Calculated properties

Compound & Space group & Case & Theory & Remark & Result & expt. \\
\hline
rock-salt ThC & Fm$\bar{3}$m, cubic & ISPIN = 1 & r2SCAN & - & atomic volume 19.3 Å³/atom & - \\
MgCdSe2 & Pna21 & neutral Mg vacancy, Mg-rich & r2SCAN & - & energy of formation 5.37 eV & - \\
Cs$_2$CoO$_3$ & Cmce, orthorhombic & - & r2SCAN+U & - & atomic volume 21.7 Å³/atom & - \\
Sr$_4$OF$_6$ & P4$_2$/nmc, tetragonal & - & r2SCAN & - & D$_{calc}$ 4.13 g cm⁻³; E$_{compound}$ − E$_{competing}$ phases 36 meV atom⁻¹; cohesive energy E$_c$ 5.37 eV/atom & - \\
As1 Cs1 Eu1 S3 & P2$_{1}$/c, #14 & - & HSE06 & - & calculated energy band gap 2.05 eV & band gap = 2.0 eV \\
3C-SiC & F-43m & start: r²SCAN & G0W0@r2SCAN & - & min. E$_g$^dir (G0W0, r2SCAN start) 6.02 eV; direct QP gap minus fundamental QP gap (G_0W_0 from r2SCAN) 3.45 eV & smallest direct gap = 6.0 eV (cubic, 300 K) \\
Zr$_3$Sn & I$\bar{4}$, tetragonal & - & r2SCAN & - & D$_{calc}$ 6.93 g cm⁻³; cohesive energy E$_c$ 5.46 eV/atom; electronic DOS g(E$_F$) 1.123 per eV per atom & - \\
TmHI$_2$ & P6$_3$/mmc, hexagonal & (0001) face & r2SCAN+rVV10 & 4f levels left out & electron affinity E$_{ea}$ calculated with a semilocal XC functional 2.71 eV; semilocal IP 5.91 eV & - \\
orthorhombic perovskite MgTiO$_3$ & Pnma, orthorhombic & - & TASK & - & calculated direct–fundamental bandgap difference (TASK) 0.00 eV & - \\
Sr$_2$(CN$_2$)Cl$_2$ & C2/m, monoclinic & - & r2SCAN+rVV10 & - & atomic volume 20.8 Å³/atom & volume = 20.98 Å³/atom (diffraction) \\
Mg$_4$GeS$_6$ & Cc, monoclinic & - & the study of doping limits (r2SCAN, against HSE06's band edges) & - & n-type pinning energy below the CBM 0.55 eV & - \\
Pb$_2$Lu$_2$O$_7$ & Fd$\bar{3}$m, cubic & - & r2SCAN & no self-trapped carrier was found & electron self-trapping energy 0.00 eV & - \\
Sr2GeS4 & Ama2 & - & r2SCAN & - & energy separation to the next conduction band at the CBM 0.65 eV; closest approach in energy of the top valence band to the next lower band around the VBM 0.00 eV; hole effective mass in the lightest direction 1.51 m0; maximum eigenvalue of the hole effective-mass tensor 3.15 m0; abs(E$_v$↑ − E$_v$↓) 0.00 eV; energy separation to the next band at the valence band maximum 0.09 eV & - \\
C12A7 electride (Ca$_6$Al$_7$O$_{16}$) & - & ion: Cu, by: interstitial, directions: 1 & r2SCAN (on a learned potential's structures, which DFT didn't relax again where its forces were small, with any size correction from that potential's own relaxations) & - & diffusion barrier of interstitial copper along the most favourable path 3.218 eV & - \\
ZnMoO$_4$ & C2/m, monoclinic & - & r2SCAN+U & - & calculated minimum direct energy gap 3.91 eV & ZnMoO4 (wolframite, P2/c): band gap = 3.22 eV \\
Hf3Ge2 & P4/mbm & interstitial H & PBEsol & - & binding energy of a single interstitial H atom 0.94 eV; partial atomic volume of a single added H atom 0.9 Å³; ΔM$_{tot}$ of the cell on adding one H atom 0.00 μB & - \\
Ti$_3$PdZn$_2$ & Pmmm, orthorhombic & - & r2SCAN & - & shear elastic modulus 57 GPa; Young's modulus (Y) 149 GPa & - \\
Pd$_4$Cu$_3$Si & I4/mmm, tetragonal & (114) face & r2SCAN & - & E$_{surf}$ 1.47 J/m2 & - \\
Sc$_2$Mn$_3$Ir & C2/m, monoclinic & - & r2SCAN & - & shear elastic modulus 67 GPa; Young's modulus (Y) 165 GPa & - \\
Ag$_2$InGaO$_4$ & P$\bar{3}$m1, trigonal & - & HSE06 & - & calculated energy band gap 1.75 eV & - \\
AuSbS & Pnma, orthorhombic & - & r2SCAN+rVV10 & - & calculated energy band gap 0.00 eV & - \\
HfAl4C4 & P-3m1 & - & a search for other structures (r2SCAN, from learned potentials' guesses) & - & relative energy of the lowest competing CSP structure (this crystal = 0) 16 meV atom⁻¹ & - \\
RbPd$_4$As$_2$ & Cmmm, orthorhombic & - & r2SCAN & - & shear elastic modulus 21 GPa; Young's modulus (Y) 55 GPa & - \\
hcp Co & - & ISPIN = 1 & r2SCAN & - & atomic volume 9.9 Å³/atom & Co (P63/mmc): volume = 11.07 Å³/atom (diffraction) \\